Simulation summary

Q: What does PET-OMat-S (machine-learned potential) give for YAu$_4$In (F$\bar{4}$3m, no. 216)?
A: The shear modulus (VRH average) is 20.44 GPa, the Young's modulus E in the Hill approximation is 57.54 GPa, the single-crystal elastic constant C11 is 114.5 GPa, the single-crystal elastic constant C12 is 98.57 GPa and the single-crystal elastic constant C44 is 37.68 GPa.

Task: estimate the BLYP result for ScBiGa$_2$O$_6$ (R3, no. 146).
Answer: lowest zone-center optical phonon frequency (negative if imaginary) 114.9 1/cm

Task: estimate the DFT (r2SCAN) result for BiSbSe$_3$ (Cc, no. 9) (remark: doubtful: it relaxed to a cell whose proportions differ from the given one's by over 8%).
Answer: atomic volume 31.0 Å3/atom

Task: estimate the DFT-PBE result for ordered Mg$_{0.25}$Cd$_{0.75}$Se (Amm2, no. 38) ([100] axis strained uniaxially by -1.5%).
Answer: electron effective mass m* 0.09 m_0

Q: What does GW (G0W0@PBE) give for GaAl$_2$AsSb$_2$ (P3m1, no. 156) ((0001) biaxial strain, ε$_∥$ = -2.25%, ε$_⊥$ = 0)?
A: The computed direct band gap is 0.871 eV.

Q: What does DFT (r2SCAN) give for Cs2SrMn2F8 (R-3m)?
A: The magnetization M is 0.77 μ_B/atom.

Task: estimate the DFT-PBEsol result for HgBe$_7$S$_6$Te$_2$ (P3m1, no. 156).
Answer: E$_{form}$ -0.67 eV/atom

Q: What does DFT-PBE give for Lu2TaNbO8 (P2) (-1.5% uniaxial strain along [100])?
A: The atomic volume is 12.2 Å3/atom.

Q: What does CHGNet 0.3.0 (machine-learned potential) give for ordered GaP$_{0.2}$As$_{0.8}$ (R3m, no. 160) (biaxial ε$_∥$ = +2%, (0001) plane)?
A: The E$_{strain}$ is 3.555 meV atom⁻¹ and the mean in-plane stress σ$_∥$ (positive = tensile) is 1.024 GPa.

Task: estimate the PBE+D3(BJ) result for CdCl$_2$ (R$\bar{3}$m, no. 166) (biaxial ε$_∥$ = +4.5%, (0001) plane).
Answer: E$_{strain}$ 17.66 meV atom⁻¹ and mean in-plane stress σ$_∥$ (positive = tensile) 2.577 GPa

Task: estimate the DFT-PBE result for KGdSeTe (R3m) (+0.75% biaxial strain in the (0001) plane).
Answer: ε$_⊥$ (normal to the (0001) plane) -0.543 %

Q: What does DFT-PBE give for PdNi$_3$GeSi$_3$ (Pm, no. 6) (ε = +2% along [010], all other strain components zero)?
A: The density of states within about 0.2 eV of the Fermi energy is 0.337 states/eV per atom, the E$_{strain}$ is 2.704 meV atom⁻¹ and the uniaxial stress σ (positive in tension) is 3.286 GPa.

Q: What does HSE03 give for chalcopyrite ZnGeAs2 (I-42d)?
A: The computed direct band gap is 0.879 eV.
In the lab, it shows a band gap of 1.16 eV (chalcopyrite).

Q: What does DFT-PBE give for InGa$_2$As$_2$Sb (Imm2, no. 44)?
A: The atomic volume is 27.8 Å3/atom.

Task: estimate the DFT-PBE result for W$_2$MoS$_9$ (Cmmm, no. 65) (pressure: 4.5 GPa).
Answer: maximum distance from S to its first-shell neighbors 2.332 angstrom and ΔV/V$_0$ -5.745 %

Q: What does PET-OMat-S (machine-learned potential) give for alpha-cristobalite SiO$_2$ (pressure: 1.5 GPa) (remark: without LO-TO splitting)?
A: The ω$_{max}$(Γ) is 1157 1/cm.
In the lab, SiO2 (P41212) at ambient pressure shows a highest zone-centre phonon of 1196 cm⁻¹ (powder, infrared spectroscopy).